First-principles data

| Compound | Symmetry | System | Method | Result | measured |
|---|---|---|---|---|---|
| In23MoSe30S6 | Cm | - | r2SCAN+rVV10 | D_calc 5.68 g/cm³; energy above the convex hull of competing phases 81 meV/atom; energy of cohesion 3.39 eV atom⁻¹; density of states at the Fermi level 0.00 per eV per atom | - |
| strontium lanthanum bismuth selenide Sr3LaBiSe3 | I-43m | - | HSE06 | calculated VBM–CBM gap 1.4 eV | - |
| CuGaSnSeS3 | P1 | - | HSEsol | volume per atom 22 Å³/atom | - |
| barium aluminum tantalum oxide BaAlTaO5 | Cmce | - | r2SCAN | compression modulus 105 GPa | - |
| gadolinium oxide Gd2O3 | R-3m | - | r2SCAN | modulus of rigidity (G) 32 GPa; tensile modulus 90 GPa | Gd2O3 (monoclinic, C2/m): shear modulus 58 GPa (polycrystal, 293 K, zero porosity, read from graph); Gd2O3 (phase not stated): Young's modulus 124 GPa (ceramic, containing about 2% Tb, sintered at 1500 C) |
| Rb4K4Hg3CdTe4 | P4mm | - | r2SCAN+rVV10 | calculated VBM–CBM gap 1.6 eV | - |
| magnesium molybdenum oxide Mg2Mo3O8 | P63mc | - | r2SCANh | volume per atom 11 Å³/atom | volume 10.93 Å³/atom (293 K, diffraction) |
| YNHCl | R-3m | - | r2SCAN+D4 | net magnetic moment μ 0.0 μB/atom | - |
| La2SmInSbAs2 | P4/nmm | - | r2SCAN | formation energy per atom -1.4 eV atom⁻¹ | - |
| Li3Sn intermetallic | Fm-3m | (210) surface plane | r2SCAN | work function 3.4 eV | - |
| Cr3Si-type Nb3Sb(100) slab | - | - | r2SCAN | non-dissociative H2O adsorption energy with the r2SCAN functional -0.82 eV | - |
| AcNiZn intermetallic | Pnma | - | r2SCAN | formation energy per atom -0.3 eV atom⁻¹ | - |